crystal	space group	case	method	remark	ionization potential [eV]	experiment
Br4 Mg1 Zn1	No. 12	free-standing 2D crystal, number of layers: 3	PBE+D3(BJ)	-	7.09	-
(110) chalcopyrite copper indium sulfide surface	-	5.9-Å-thick slab	HSE06	-	5.96	CuInS2 (I-42d): ionisation energy = 5.05 eV
H2 Mg2 O3	No. 164	free-standing 2D crystal, 1L nanosheet	optB88-vdW	-	4.15	-
(010) Al3 As4 In1 surface	No. 8	8.2-Å-thick slab	r²SCAN	-	5.65	-
2H-tin disulfide	-	free-standing 2D crystal, number of layers: 4	r²SCAN	-	6.92	SnS2 (P-3m1): ionisation energy = 6.44 eV (single crystal, 300 K, slight surface contamination, possible band bending, XPS)
(010) Al2 Ga1 In1 S6 surface	No. 8	5.5-Å-thick slab	PBE	-	5.84	-
Ga1 In1 Se2	No. 160	free-standing 2D crystal, 1L nanosheet	r2SCAN+D3(BJ)	doubtful	6.11	-
Sr2ZrTiO6	I4/m	(100) surface, 8.4 Å film	PBE+U	-	5.81	-
zinc-blende SiGe	F-43m	(110) surface, 17.6 Å film, hydrogen-capped	HSE06@PBE	-	4.73	-
CuPt-ordered GaAlAs2	R3m	(11-20) surface, 10.2 Å film	r²SCAN	-	5.43	-
Al1 Ga1 N2	-	slab model of the (11-20) surface, ~8 Å thick, outermost Ga replaced by In	PBE	-	5.17	-
(11-20) Cd1 Hg1 S5 Zn3 surface	No. 160	3.9-Å-thick slab	PBEsol	-	5.99	-
(110) sphalerite zinc telluride surface	-	4.4-Å-thick slab	PBE	-	5.40	ionisation energy = 5.75 eV ((110) face)
(11-20) Ga1 In1 Sb2 surface	No. 156	6.7-Å-thick slab	PBEsol	-	4.93	-
(100) O4 Ti1 W1 surface	No. 44	6.0-Å-thick slab	PBEsol	-	4.04	-
(100) mercuric sulfate surface	No. 31	6.6-Å-thick slab	PBE	-	7.49	-